Calculated properties

r²SCAN gives tetragonal U₃Sb₂N₃ in #129 (remark: the magnetic order is undecided) a magnetization M of 0.62 μ_B/atom. DD-r2SCANH with spin-orbit coupling gives tetragonal PbSnO₂ in #129 a calculated bandgap energy of 1.28 eV. GGA-PBE predicts that tetragonal Ba₂OTe in #129 has a calculated bandgap energy of 1.86 eV. Experiment gives Ba2OTe (P4/nmm) a band gap of 2.93 eV (single crystal, optical absorption edge). r2SCAN+U predicts that monoclinic Ba₂CoO₄ in #12 has a magnetization M of 0.00 μ_B/atom. r²SCAN predicts that Sc4MgAl8 in R3m has a magnetization M of 0.18 μ_B/atom. r2SCAN+U gives orthorhombic AgMnF₃ in #70 a heat of formation of -2.17 eV per atom. r²SCAN predicts that MgMnGe in F-43m has a heat of formation of -0.20 eV per atom. r²SCAN predicts that alpha-B₂O₃ in #152 (spin-paired calculation) has a calculated density of 2.53 g/cc and a cohesive energy of the solid of 6.72 eV per atom. As measured, B2O3 (B2O3-I (hexagonal), P3121) has a density of 2.56 g/cm³. As measured, B2O3 (hexagonal, P3121) has a cohesive energy of 6.4718 eV per atom (0 K). r2SCAN+rVV10 gives CuCl2 in Pca21 a heat of formation of -0.78 eV per atom. Experimentally, CuCl2 (C2/m) has a formation enthalpy of -220.1 kJ/mol (298 K). r2SCAN+rVV10 gives LiBiBr6 in R-3 a calculated density of 4.98 g/cc, a ΔE vs. competing phases of 186 meV per atom and a cohesive energy of the solid of 2.29 eV per atom. r²SCAN gives cubic CrS in #225 a V/N of 16.1 Å^3/atom. When CrS (P63/mmc) is measured, the volume is 14.81 Å³/atom (diffraction). HSE gives SrZn2Sb2 in P-3m1 a calculated bandgap energy of 0.34 eV. Experiment gives SrZn2Sb2 (P-3m1) a band gap of 0.27 eV (polycrystal, thermal gap from the Seebeck maximum). r2SCAN+rVV10 gives triclinic Na₃P₂S₆Cl in #1 a magnetization M of 0.00 μ_B/atom. r2SCAN+U gives orthorhombic MnCrO₄ in #63 a calculated density of 3.74 g/cc and a ΔE vs. competing phases of 68 meV per atom. r2SCAN+rVV10 predicts that tetragonal NaLaNiO₄ in #129 has a V/N of 12.1 Å^3/atom. r2SCAN+rVV10 gives hexagonal CsMgI₃ in #194 a heat of formation of -1.48 eV per atom. r2SCAN+rVV10 predicts that tetragonal LiFeS₂ in #122 has a maximum magnetic moment on an individual atom of 3.42 Bohr magnetons, a Js of 0.00 T and a FM stabilisation energy against the most favourable competing order of -501.7 meV per magnetic atom. r²SCAN gives monoclinic NaGaH₃ in #12 a heat of formation of -0.18 eV per atom. r²SCAN gives hexagonal LiF in #194 a heat of formation of -3.15 eV per atom. In experiments on LiF (Fm-3m), the formation enthalpy is -610 kJ/mol (298 K). r2SCAN+rVV10 predicts that PuAsTe in P4/nmm has a maximum magnetic moment on an individual atom of 4.81 Bohr magnetons, a Js of 0.00 T, an unsigned degree of spin polarisation at EF of 0.0 % and a FM stabilisation energy against the most favourable competing order of -14 meV per magnetic atom. r2SCAN+U predicts that rhombohedral Sc₂O₃ in #167 has a calculated bandgap energy of 4.75 eV. In experiments on Sc2O3 (Ia-3), the band gap is 5.9 eV (single crystal). HSE predicts that orthorhombic BiTaO₃S in #63 has a calculated smallest direct gap of 1.33 eV. r2SCAN+rVV10 gives wurtz-stannite AgCd₂GaSe₄ a calculated density of 5.64 g/cc, a ΔE vs. competing phases of 2 meV per atom and a cohesive energy of the solid of 3.08 eV per atom. Measurements on AgCd2GaSe4 (orthorhombic wurtzite superstructure) find a density of 5.763 g/cm³ (calculated from lattice parameters). r²SCAN gives hexagonal Ba₃Au in #182 a calculated density of 4.72 g/cc, a ΔE vs. competing phases of -15 meV per atom, a cohesive energy of the solid of 2.82 eV per atom and a DOS at EF of 0.81 per eV per atom.